Simulation summary

optB88-vdW gives orthorhombic Au$_{3}$PS$_{4}$ (space group Pmn2$_{1}$) (remark: doubtful: it includes the strain energy of another functional's geometry) an E$_{f}$ of -0.1 eV atom⁻¹.
HSE06 predicts that hexagonal Ga$_{2}$CuLiO$_{4}$ (space group P$\bar{6}$m2) has a mean atomic volume of 11 Å3/atom.
PBEsol gives rhombohedral Tl$_{2}$MgBaCl$_{6}$ (space group R$\bar{3}$) a mean atomic volume of 30 Å3/atom.
PBEsol gives trigonal Ta$_{2}$SrBa$_{3}$Se$_{9}$ (space group P$\bar{3}$m1) (remark: without LO-TO splitting) a highest phonon wavenumber at q = 0 (without LO–TO splitting) of 276 cm^-1.
PBEsol predicts that trigonal V$_{2}$TiBaO$_{8}$ (space group P$\bar{3}$m1) has an E$_{f}$ of -2.8 eV atom⁻¹.
vdW-DF2 predicts that monoclinic Al$_{2}$MgF$_{8}$ (space group C2/m) has a mean atomic volume of 15 Å3/atom.
PBEsol gives β-moly disilicide (ε$_{biax}$ = -2.4% in the (10$\bar{1}$0) plane) a softest optical mode frequency at q = 0 (negative if unstable) of 195.6 cm^-1.
r²SCAN predicts that orthorhombic Al$_{4}$PtRh$_{3}$ (space group Pmmm) has an E$_{f}$ of -1.1 eV atom⁻¹.
PBEsol gives tetragonal OsCeSi$_{3}$ (space group I4mm) a mean atomic volume of 17 Å3/atom.
PBEsol gives rhombohedral B$_{4}$PAsSb$_{2}$ (space group R3m) a softest optical mode frequency at q = 0 (negative if unstable) of 78.93 cm^-1.
HISS gives orthorhombic MoTa$_{8}$W$_{3}$ (space group Immm) a density of states within about 0.4 eV of the Fermi energy of 0.749 states/eV per atom.
PET-MAD-S 1.6 (machine-learned potential) predicts that triclinic MgAgKSeS (space group P$\bar{1}$) has a bulk modulus B$_{0}$ of 18 GPa.
MGGAC gives orthorhombic TlLiNa$_{2}$I$_{4}$ (space group Cmmm) a calculated band gap E$_{g}$ of 3.5 eV.
PBEsol predicts that trigonal GeRu$_{2}$O$_{6}$ (space group P$\bar{3}$1m) has a softest optical mode frequency at q = 0 (negative if unstable) of 110.9 cm^-1.
HSE06 gives trigonal Zn$_{2}$MgSb$_{2}$ (space group P$\bar{3}$m1) an E$_{f}$ of -0.2 eV atom⁻¹.
rVV10 predicts that cinnabar-type mercuric selenide (ε$_{biax}$ = +3% in the (11$\bar{2}$0) plane) has a softest optical mode frequency at q = 0 (negative if unstable) of 26.65 cm^-1.
vdW-DF-cx predicts that monoclinic MoHfTiSi$_{6}$ (space group P2) (remark: doubtful: it includes the strain energy of another functional's geometry) has an E$_{f}$ of -0.6 eV atom⁻¹.
PBEsol predicts that trigonal Zr$_{2}$TaSiC$_{4}$ (space group P3m1) (at 4.5 gigapascals) has a softest optical mode frequency at q = 0 (negative if unstable) of 68.29 cm^-1.
PBEsol gives hexagonal RhAuO$_{2}$ (space group P6$_{3}$/mmc) a bulk modulus B$_{0}$ of 194 GPa.
r²SCAN gives Ag2ScAlO4 (space group P-6m2) (2 + 2 superlattice) a crystal density of 5.881 g/cm^3, a mean nearest-neighbor separation of 2.041 Å, a length of lattice vector a of 3.041 Å, a c lattice constant of 24.79 Å, an average bond length from Al to its 6 closest atoms of 1.979 Å and an average bond length from Sc to its 6 closest atoms of 2.073 Å.
PBEsol predicts that orthorhombic MoZrTa$_{2}$P$_{4}$ (space group Pmm2) has a mean atomic volume of 16 Å3/atom.
PBEsol predicts that monoclinic AuK$_{4}$Br$_{2}$Cl (space group P2/m) (remark: doubtful) has a hole effective mass m$_{h}$* harmonically averaged over directions of 1.781 mₑ.
r²SCAN+SOC predicts that tetragonal dicobalt boride (space group I4/mcm) (at 8 gigapascals) has a magnetization M of 0.9 μB per atom. As measured, Co2B (Al2Cu type, I4/mcm) at ambient pressure has a saturation moment per atom of 0.507 μB (bulk magnetic measurements).
HSE06 gives orthorhombic indium(III) antimonide (space group Cmcm) (ε$_{biax}$ = +2.4% in the (010) plane) a mean atomic volume of 29 Å3/atom. Experimentally, unstrained InSb (F-43m) has a volume of 33.85 Å³/atom (diffraction).